Simulation summary

BVCGe (R3m) by DFT (LDA) → D(E) averaged from about 0.2 eV below to about 0.2 eV above EF 0.592 states/eV per atom, average band velocity magnitude at EF 2.458 10⁵ m/s
Si4C3Ge (P-4m2, No. 115), neutral Si-on-Ge antisite defect (SiGe), supercell size: 32 atoms by DFT-r2SCAN → average outward displacement of the defect's nearest neighbors -0.036 angstrom, maximum host-atom displacement 0.037 angstrom
(111) Tl3Th surface (Pm-3m, No. 221), 5.5 Å slab by DFT-PBEsol → E_vac − EF 3.65 eV
3R-molybdenum disulfide (R3m, No. 160), two-dimensional crystal, number of layers: 1 by PBE+D3(BJ) → ionisation energy 5.92 eV; vs experiment: MoS2 (2H monolayer, P63/mmc): ionisation energy = 6.02 eV (monolayer, UPS)